DFT results

| compound | symmetry | system | functional | result | experiment |
|---|---|---|---|---|---|
| Ga3AlN4 | No. 215 | - | DD-RSH-CAM | theoretical minimum vertical band gap 4.095 eV | Ga3AlN4 (alloy, P63mc): band gap 3.95 eV (film, 106 nm, 300 K, spectroscopic ellipsometry) |
| ZrSi2C3 | Imm2 | -3.6% biaxial strain in the (100) plane, other dimensions held | B3LYP | theoretical minimum vertical band gap 1.474 eV | - |
| TeP2O6F2 | No. 147 | - | HSE06+D3 | theoretical minimum vertical band gap 5.139 eV | - |
| CaBr2 | No. 225 | - | HSE06 | theoretical minimum vertical band gap 5.095 eV | - |
| Cs2K2Mg4Bi3Sb | I4mm | - | HSE06 | theoretical minimum vertical band gap 1.117 eV | - |
| SiGeO4 | No. 9 | -0.8% biaxial strain in the (001) plane | HSE06 | theoretical minimum vertical band gap 6.694 eV | - |
| CsLiGeF6 | No. 149 | - | HSE06 | theoretical minimum vertical band gap 8.562 eV | - |
| Na2InScSeS3 | No. 6 | - | PBEsol+SOC | theoretical minimum vertical band gap 1.179 eV | - |
| Ga5AlN6 | No. 156 | - | LDA | theoretical minimum vertical band gap 2.298 eV | - |
| InAl4Sb5 | No. 44 | - | PBEsol0 | theoretical minimum vertical band gap 2.234 eV | - |
| α-quartz GeO2 | No. 152 | +3% biaxial strain in the (0001) plane, other dimensions held | DD-RSH-CAM | theoretical minimum vertical band gap 8.066 eV | unstrained GeO2 (hexagonal, quartz type, P3121): band gap 6.6 eV |
| HgMg3Te4 | No. 38 | - | v2-sregTM | theoretical minimum vertical band gap 1.222 eV | - |
| Pb2Zn5S5Te2 | No. 160 | on the lattice of Cd2Zn5S5Te2 | r2SCANh+SOC | theoretical minimum vertical band gap 1.114 eV | - |
| InAl2N3 | No. 119 | +1.5% uniaxial strain along [110] | HSE06 | theoretical minimum vertical band gap 2.893 eV | - |
| Rb2Zn2PAs | No. 187 | - | HSE06 | theoretical minimum vertical band gap 1.144 eV | - |
| Zn2TiSnO6 | No. 146 | - | DD-r2SCANH+SOC | theoretical minimum vertical band gap 5.311 eV | - |
| InGaAl3N5 | No. 160 | - | HSE06 | theoretical minimum vertical band gap 2.257 eV | - |
| HfO2 | No. 29 | -0.5% uniaxial strain along [100] | HSE06 | theoretical minimum vertical band gap 6.341 eV | unstrained HfO2 (monoclinic, P21/c): smallest direct gap 5.61 eV (powder, 300 K, diffuse reflectance) |
| CaBeSbH | No. 156 | - | PBEsol+D3(BJ) | theoretical minimum vertical band gap 1.816 eV | - |
| In4PAsSb2 | Pmm2 | at 1.5 GPa | HSE06 | theoretical minimum vertical band gap 0.458 eV | - |
| Mg3NSb | No. 221 | on the lattice of Mg3NBi | HSE06 | theoretical minimum vertical band gap 1.554 eV | Mg3NSb (Pm-3m): smallest direct gap 1.3 eV (film, 295 K, optical absorption onset) |
| Sc2FeRuIn2 | No. 38 | - | HSE06 | theoretical minimum vertical band gap 0.927 eV | - |
| RbTaO3 | No. 221 | on the lattice of KTaO3 | HLE17 | theoretical minimum vertical band gap 2.790 eV | - |
| K2HOCl | No. 11 | - | sX-LDA | theoretical minimum vertical band gap 5.050 eV | - |
| chalcopyrite AgAlSe2 | - | at 0.5 GPa | HISS+SOC | theoretical minimum vertical band gap 2.759 eV | AgAlSe2 (I-42d) at ambient pressure: band gap 2.55 eV |
| Ag3NbSe2Te2 | Cmm2 | - | HSE06 | theoretical minimum vertical band gap 2.238 eV; reciprocal of the direction-averaged inverse hole effective mass 0.519 m_e; modulus of rigidity (Hill average) 10.23 GPa; Hill-averaged Young's modulus 26.07 GPa; ν_VRH 0.274; longitudinal wave speed c_L in a polycrystal 2.485 km s⁻¹ | - |
| Ga3Al2P2Sb3 | R3m | +2.25% shear strain between [11-20] and [1-100] | HSE06 | theoretical minimum vertical band gap 0.695 eV; strain energy 1.765 meV per atom; shearing stress 0.992 GPa | - |
| Al3B2As5 | No. 160 | +1.2% biaxial strain in the (10-10) plane | HSE06 | theoretical minimum vertical band gap 1.165 eV; strain energy 3.527 meV per atom; average in-plane stress (σ_xx + σ_yy)/2 (tensile > 0) 2.426 GPa | - |
| wurtzite BP | P63mc | +2.25% biaxial strain in the (11-20) plane | HSE06 | theoretical minimum vertical band gap 3.326 eV; strain energy 16.66 meV per atom; average in-plane stress (σ_xx + σ_yy)/2 (tensile > 0) 9.835 GPa | BP (F-43m): smallest direct gap 4.25 eV (film, photo- and electroreflectance) |
| In3GaSe2S2 | No. 8 | at 6 GPa | HSE06+D3(BJ) | theoretical minimum vertical band gap 1.543 eV | - |
| Na2GeBr4 | Cmmm | on the lattice of Na2SnBr4 | HSE06 | theoretical minimum vertical band gap 3.842 eV | - |
| RbK5P2 | No. 156 | +0.75% biaxial strain in the (0001) plane | HSE06 | theoretical minimum vertical band gap 0.822 eV; strain energy 0.471 meV per atom; average in-plane stress (σ_xx + σ_yy)/2 (tensile > 0) 0.274 GPa | - |